DFT results

At the HSE06 hybrid DFT level, CaHgBr2 (R-3m) shows a calculated bandgap of 3.94 eV. At the DD-RSH-CAM level, CCdN₂ (R3̄m) (ε_biax = -0.8% in the (112̄0) plane) shows a calculated bandgap of 4.37 eV. According to HSE06 hybrid DFT, SnSi11 (P-4m2) has a calculated bandgap of 0.87 eV. At the rMGGAC level, Ba₂CaO₆W (C2/m) (uniaxial strain ∥ [001]: -1%) shows a calculated bandgap of 3.52 eV. Measurements on unstrained Ba2CaO6W (I4/m) find an optical gap of 3.6 eV (at room temperature, from the onset of optical absorption). According to LDA (VWN), In₂SSe (Cm) (ε = +2% along [010], all other strain components zero) has a calculated bandgap of 1.00 eV. According to PBEsol0, AgCuSSiTe₃Zn (P1) (ε_biax = -1.6% in the (001) plane) (remark: doubtful: the k-points may have missed a band edge, or a crossing of bands) has a calculated bandgap of 1.78 eV. At the RS-DDH level, AlGeKO₄ (I4̄) (keeping the KAlSiO₄ lattice) shows a calculated bandgap of 8.32 eV. At the HSE06 hybrid DFT level, HgInY₃Zn (I4/mmm) shows a calculated bandgap of 0.00 eV.